Simulation summary

crystal & symmetry & case & experimental value & method & volume [Å³ per atom] \\
\hline
wurtzite MgTe & P6$_{3}$mc & biaxial ε$_{∥}$ = +2.4%, (0001) plane & unstrained MgTe (P63mc): volume 33.00 Å³/atom (diffraction) & LDA & 34.0 \\
Co-Ni-Ag compound Co$_{10}$NiAg & P3m1 & - & - & GGA-PBE & 11.5 \\
ordered Ta$_{0.5}$Nb$_{0.5}$N & C2/m & biaxial ε$_{∥}$ = +3%, (001) plane & - & MACE-MPA-0 (machine-learned potential) & 11.2 \\
Ti-Ta-Al compound TiTaAl$_{2}$ & P2/m & - & - & EAM (force field) & 17.5 \\